Calculated properties

With HSEsol, we obtain for marcasite-type ruthenium diarsenide in Pnnm an a of 5.377 angstrom, a b-axis length of 6.135 angstrom and a c of 2.942 angstrom. In experiments on RuAs2 (Pnnm), a = 5.428, b = 6.183, c = 2.969 Å (diffraction, on the paper's own axes).
Calculations on Cd<sub>4</sub>P<sub>2</sub>I<sub>3</sub> in Pbca with B3LYP yield an atomic volume of 31.6 Å^3/atom. In the lab, it shows a volume of 28.83 Å³/atom (diffraction).
Calculations on Ba(N<sub>3</sub>)<sub>2</sub> (barium azide) in P2<sub>1</sub>/m with RPBE yield a ΔH<sub>f</sub> of -0.04 eV/atom. As measured, it has a formation enthalpy of -22 kJ/mol.
Calculations on CsCuZrS<sub>3</sub> in Cmcm with LDA yield a ΔH<sub>f</sub> of -1.39 eV/atom.
Calculations on spinel zinc gallate with BEEF-vdW yield a single-crystal elastic constant C33 of 224 GPa, a single-crystal elastic constant C44 of 106 GPa and a single-crystal elastic constant C66 of 106 GPa.
With RPBE, we obtain for witherite (BaCO3) in Pnma an atomic volume of 16.6 Å^3/atom. In the lab, it shows a volume of 15.22 Å³/atom (diffraction).
With HSE06, we obtain for δ-AuSn in P6<sub>3</sub>/mmc an a of 4.371 angstrom and a c of 5.596 angstrom. Experimentally, AuSn (P63/mmc) has a = 4.328 Å (NiAs type).
Calculations on rutile CrO2 in P42/mnm with PBE yield a ΔH<sub>f</sub> of -1.90 eV/atom. When it is measured, the formation enthalpy is -598 kJ/mol (298 K).